Calculated properties

| compound | symmetry | case | experimental value | theory | remark | calculated bandgap [eV] |
|---|---|---|---|---|---|---|
| Ca$_{5}$PdCd$_{4}$ | No. 123 | - | - | HSE06 | - | 0.00 |
| CrCo$_{8}$ | No. 139 | +2.4% uniaxial strain parallel to [100] | - | GGA-PBEsol | doubtful | 0.00 |
| UBi$_{2}$ | No. 129 | - | band gap = 0 eV (a metal, no gap) | GGA-PBEsol | not the ground state | 0.00 |
| alpha-cristobalite GeO$_{2}$ | No. 92 | (100)-plane biaxial strain: +2.4% | unstrained GeO2 (rutile, P42/mnm): band gap = 4.68 eV | HSE06 | - | 5.52 |
| BaSrRhH$_{5}$ | No. 44 | +2.4% uniaxial strain parallel to [100] | - | EV93 | - | 0.72 |
| Ag$_{2}$MgZrSeS$_{3}$ | No. 6 | - | - | HSE06 | - | 1.72 |
| ferrocene (C$_{10}$H$_{10}$Fe) | No. 14 | - | - | r2SCAN+D3(BJ) | - | 3.03 |
| ordered Ta$_{0.25}$Nb$_{0.75}$P$_{2}$ | No. 1 | (001)-plane biaxial strain: +1.2% | - | HSE06 | - | 0.00 |
| TaSn$_{2}$S$_{6}$ | No. 148 | shear strain of +2.25% between the [11$\bar{2}$0] and [0001] directions | - | rVV10 | - | 0.00 |
| BaRh2Sn | R-3m | - | - | r2SCAN+D3(BJ)+SOC | - | 0.00 |
| ZnInGeAs3 | Cm | -1.5% biaxial strain in the (001) plane | - | r²SCAN | - | 0.00 |
| δ-NbN | - | at the lattice parameters of HfN | unstrained NbN (Fm-3m): band gap = 0 eV (a metal, no gap) | HSE06 | - | 0.00 |
| BaLaPd$_{2}$P$_{2}$ | No. 164 | (0001)-plane biaxial strain: -3.6%, cell clamped out of plane | - | HSE06 | - | 0.00 |
| RuIn$_{2}$ | No. 123 | - | - | LDA | - | 0.00 |
| Hg2Zn2S3Te | Cm | - | - | HSE06 | - | 0.99 |
| Ti$_{4}$Mn$_{3}$Rh | No. 123 | - | - | r²SCAN | - | 0.00 |
| NiAgSn$_{6}$ | No. 147 | - | - | HSE06 | - | 0.00 |
| La$_{2}$Sc$_{2}$HfZrPt$_{4}$ | No. 21 | shear strain of +4.5% between the [100] and [001] directions | - | r²SCAN | - | 0.00 |
| HfZrSbAs | No. 187 | - | - | HSE06 | - | 0.00 |
| InAlPAs | No. 156 | -1.5% uniaxial strain parallel to [1$\bar{1}$00] | - | M11 | - | 5.49 |
| CdTe | No. 136 | - | CdTe (F-43m): band gap = 1.49 eV (300 K) | GGA-PBEsol | - | 0.82 |
| Zr$_{2}$AgNi$_{3}$In$_{2}$ | No. 115 | -3% uniaxial strain parallel to [001] | - | r²SCAN | - | 0.00 |
| KLiMnO$_{2}$ | No. 12 | magnetic moments reversed on every other (010) plane | - | HSE06 | - | 2.35 |
| In$_{4}$AlAsSb$_{4}$ | No. 160 | - | - | vdW-DF-cx | - | 0.00 |